Computed values

La2B3C5 [Amm2]; r2SCAN; calculated bandgap energy 0.0 eV
YNiSb [R-3m], NM calculation; r2SCAN; calculated bandgap energy 0.0 eV
beta2-Na2ThF6; PBE0; calculated Eg^dir 9.88 eV; ρ 5.41 g cm⁻³; energy relative to the most stable decomposition products -25 meV/atom
Cu2SnBr2F4 [I4/mmm]; HSE06; calculated bandgap energy 0.4 eV
MoRe2B [Cmcm]; r2SCAN; ρ 15.86 g cm⁻³; energy relative to the most stable decomposition products -18 meV/atom; cohesive energy 7.01 eV/atom; electronic DOS g(EF) 0.43 per eV per atom
Pa8Ni6Sn [R-3]; r2SCAN; magnetic moment 0.0 μB/atom
Li2FeF6 [C2/m]; r²SCAN+U; ρ 3.42 g cm⁻³; energy relative to the most stable decomposition products 18 meV/atom
LiTlF4 [I41/a]; r2SCAN; calculated bandgap energy 3.4 eV
Ba3CrTe5 [P63/mcm]; r2SCAN; mean atomic volume 34 Å3/atom
MgAl2O4 spinel [Fd-3m]; r²SCAN+rVV10; mean atomic volume 9 Å3/atom; vs expt.: volume 9.87 Å³/atom (diffraction)
rock-salt CoO [Fm-3m], element: Co; r²SCAN+U+V (U and V by linear response); largest magnetic moment on any atom calculated with r2SCAN+U+V 2.64 μ_B
Th2SbN2 [I4/mmm]; r2SCAN; ρ 8.94 g cm⁻³; energy relative to the most stable decomposition products -28 meV/atom; cohesive energy 6.55 eV/atom; electronic DOS g(EF) 0.18 per eV per atom; vs expt.: density 9.17 g/cm³ ((Na0.25Bi0.75)2O2Cl type, X-ray density)
TaFe3 [P4/mmm]; r2SCAN; ρ 11.31 g cm⁻³; energy relative to the most stable decomposition products 178 meV/atom; cohesive energy 5.37 eV/atom; electronic DOS g(EF) 0.59 per eV per atom
Cu2CoBr4 [I-42m]; r²SCAN+U+rVV10; largest site-resolved magnetic moment 2.55 μ_B; spontaneous magnetization 0.00 T; FM stabilisation energy against the most favourable competing order -2 meV per magnetic atom
NaCl-type KI; r²SCAN+rVV10; formation energy from the elements -1.7 eV/atom; vs expt.: formation enthalpy -330 kJ/mol (298 K, thermochemical table)
Cd4OF6 [P42/nmc]; r2SCAN; clamped-ion permittivity ε∞ computed with the r2SCAN functional 2.91